DFT results

With PBEsol, we obtain for Fe5Si (P-3m1, #164) a volume per atom of 10.7 Å^3/atom. With r2SCAN, we obtain for Pb2Hg3Se2Te3 (C2/m, #12) an electronic DOS in a window of about ±0.2 eV centered on the Fermi energy of 0.125 states/eV per atom. Calculations on SrCo2O3 (Cmmm) (+1.12% shear strain between [001] and [010]) with HSE06 (remark: doubtful) yield a total magnetic moment per atom of 0.33 Bohr magnetons per atom. With HSE06, we obtain for Mg2Hg4Se4TeS (Cm) a calculated VBM–CBM gap of 0.91 eV. With WC, we obtain for Cs2LiVI6 (P-3m1, #164) an electronic DOS in a window of about ±0.2 eV centered on the Fermi energy of 0.697 states/eV per atom, a spin polarization P close to the Fermi level of 100 % and a largest local spin magnetic moment μ_spin of 1.881 Bohr magnetons. With LAK, we obtain for Mg2AsN3 (Cmc21, #36) (+1.12% shear, axes [100] and [001]) a median photon energy of the optical transitions of 9.086 eV. With MS2, we obtain for LaAuSbBi (Pmm2) (remark: doubtful) an electronic DOS in a window of about ±0.2 eV centered on the Fermi energy of 0.323 states/eV per atom. With PBEsol+DMFT, we obtain for MnCu4ZnAlGa (P4/mmm, #123) a calculated VBM–CBM gap of 0.00 eV. Calculations on HgPb2Sn3Te5Se (Cm, #8) with PBEsol yield a volume per atom of 30.5 Å^3/atom. Calculations on GaAlSTeSe (P1, #1) (P1 ordering, 43% unlike pairs) with HSE06 yield a crystal density of 4.135 g/cc, an avg. NN distance r_NN of 2.337 Å, a cell length a of 6.916 Å, a b of 8.030 Å and a c of 10.52 Å. With HSE06, we obtain for In5PAs3Sb (Imm2, #44) a formation energy of -0.31 eV per atom. Calculations on InSb4Te7 (P-3m1, #164) ((0001) in-plane biaxial strain of -1.6%) with rev-vdW-DF2 yield a volume per atom of 31.8 Å^3/atom. With r2SCAN+rVV10, we obtain for Hf6InBi (Pm-3, #200) (remark: doubtful: it includes the strain energy of another functional's geometry) a formation energy of -0.11 eV per atom. Calculations on AgCdSeF (P4/nmm) (on the lattice of AgPbSeF) with PBEsol yield a calculated VBM–CBM gap of 0.00 eV. Calculations on SnSeTe (C2/m) (-1% biaxial strain in the (100) plane) with HSE06 (remark: doubtful: the average over energy may be far from the value at the Fermi level itself, and can even change the other way) yield an electronic DOS in a window of about ±0.2 eV centered on the Fermi energy of 0.274 states/eV per atom. With PET-MAD-S 1.6 (machine-learned potential), we obtain for Nb2BiS6 (C2/m, #12) ((001) in-plane biaxial strain of -0.5%) a total energy per atom referenced to zero strain of 0.573 meV atom⁻¹ and a ⟨σ_∥⟩ (tension positive) of -0.771 GPa. Calculations on TiTaCo5Pt (Pmm2, #25) with PBEsol yield a lowest zone-center optical phonon frequency (negative if imaginary) of 120.5 1/cm. With LDA, we obtain for CrPt2Cd (P4/mmm) an electronic DOS in a window of about ±0.4 eV centered on the Fermi energy of 0.696 states/eV per atom and a largest local spin magnetic moment μ_spin of 1.625 Bohr magnetons. Calculations on ErIrSi3 (I4mm) (-0.8% uniaxial strain along [001]) with PBEsol yield a mean transverse normal strain of 0.291 %. Calculations on Sc2Al2GaN5 (R-3m, #166) with HSE06 yield a K_0 of 244 GPa. Calculations on GaAl2B2Sb5 (R3m, #160) (R3m ordering, 40% unlike pairs) with r2SCAN yield a volume per atom of 24.8 Å^3/atom. Calculations on Ir7RhNi2 (P3m1, #156) with PET-OMat-S (machine-learned potential) yield a K_0 of 294 GPa. With r2SCAN, we obtain for NpIn3 (Pm-3m, #221) a largest local spin magnetic moment μ_spin of 3.898 Bohr magnetons. Experiment gives it an ordered moment of 1.5 μB (for Np, 4 K, Mössbauer spectroscopy). With r2SCAN+D3(BJ), we obtain for C28H14O6 (P21/c) (at 2 GPa) a volume per atom of 8.8 Å^3/atom. In experiments on C28H14O6 (P21/c) at ambient pressure, the volume is 10.24 Å³/atom (diffraction). With HSE06, we obtain for SiGe5O12 (Cm) (at 3 GPa) a calculated min. direct gap of 5.704 eV. Calculations on Ga4SiC4 (P63mc) (on the lattice of Al4SiC4) with r2SCAN yield a K_0 of 216 GPa. Calculations on MgRh4Al3 (Cmmm, #65) with r2SCAN yield a cell length a of 6.006 Å, a b of 12.01 Å, a c of 2.989 Å, a crystal density of 7.961 g/cc and an avg. NN distance r_NN of 2.578 Å. Calculations on Y2V2O7 (Fd-3m, #227) with optPBE-vdW yield a total magnetic moment per atom of 0.18 Bohr magnetons per atom. With HSE06, we obtain for Sc2Co2Al (Immm, #71) a calculated VBM–CBM gap of 0.00 eV. Calculations on La2MnRu3As4 (P-4m2, #115) with PBEsol yield an electronic DOS in a window of about ±0.2 eV centered on the Fermi energy of 0.758 states/eV per atom, a spin polarization P close to the Fermi level of -13.68 % and a largest local spin magnetic moment μ_spin of 2.762 Bohr magnetons. With PBEsol+SOC, we obtain for CrGaB2O6 (R-3, #148) (parallel spin configuration) a total magnetic moment per atom of 0.30 Bohr magnetons per atom. With rVV10, we obtain for NbSn2Se2Te4 (P3m1, #156) an electronic DOS in a window of about ±0.2 eV centered on the Fermi energy of 0.842 states/eV per atom.